ordered Hf0.5Ti0.5Ge0.5Si1.5(100) (space group C2, #5), 6.4 Å thick layer
functional: SevenNet-l3i5 (machine-learned potential)
surface energy γ: 1.49 J m-2

BMn, (001) surface slab, ~8 Å thick, outermost Mn replaced by Co
functional: LDA
E_vac − E_F: 5.33 eV

CuPt-ordered InP0.5As0.5(11-20), 8.4 Å thick layer
functional: r2SCAN
average nearest-neighbour interatomic distance: 2.556 Å
geometric slab thickness excluding atomic radii: 7.076 Å
shortest nearest-neighbor distance: 2.522 Å

HfMo(010) (space group Cmmm, #65), 9.8 Å thick layer
functional: SevenNet-l3i5 (machine-learned potential)
surface energy γ: 1.12 J m-2

Te(100) (space group Cmmm, #65), 6.8 Å thick layer
functional: r2SCAN
remark: doubtful: it includes the strain energy of another functional's geometry
surface energy γ: 0.16 J m-2

Sb4S3SeTe2, sheet
functional: PBEsol
remark: doubtful
E_vac − E_VBM: 5.18 eV

InN3Sc2 (space group P-3m1, #164), neutral N vacancy (site 2 of 4), 36-atom simulation cell, with respect to the elemental phases
functional: optB88-vdW
remark: doubtful: it includes the strain energy of another functional's geometry
formation enthalpy: 1.64 eV

AsGa3P2(010) (space group Cm, #8), 17.5 Å thick layer
functional: PET-OMat-S (machine-learned potential)
surface energy γ: 0.62 J m-2

CoCu3(001) (space group C2/c, #15), 7.0 Å thick layer
functional: PBE
E_vac − E_F: 4.32 eV

HfS2 (space group P63/mmc), sheet, 4 layers
functional: PBEsol
calculated VBM–CBM gap: 0.26 eV
expt.: HfS2 (P-3m1): band gap 2.06 eV (an indirect gap, at 20 K, by optical transmittance and thermoreflectance, on a single crystal)

Al2As3Ga(100) (space group I-4m2, #119), 6.0 Å thick layer
functional: PET-OMat-S (machine-learned potential)
surface energy γ: 0.69 J m-2

SSe10Sn6Te, ultrathin sheet
functional: HSE06@PBE
remark: doubtful
E_vac − E_VBM: 6.31 eV

F6Li2Ti(001) (space group P42/mnm, #136), 13.6 Å thick layer
functional: SevenNet-l3i5 (machine-learned potential)
surface energy γ: 0.24 J m-2

ordered Hf0.5Ti0.5O2 (space group P21/m, #11)
functional: PBE
shortest nearest-neighbor distance: 1.757 Å

C2SiW (space group P63mc, #186), neutral W-on-Si antisite defect, calculated in a cell of 32 atoms
functional: PBEsol
mean outward displacement of first-shell atoms from the defect site: 0.077 Å
largest host-atom relaxation distance: 0.161 Å

AlO6ScY2 (space group R-3, #148), neutral Sc vacancy, calculated in a cell of 40 atoms
functional: r2SCAN
total spin moment m_s of the cell: 3 μB
largest local magnetic moment (spin contribution): 0.319 μB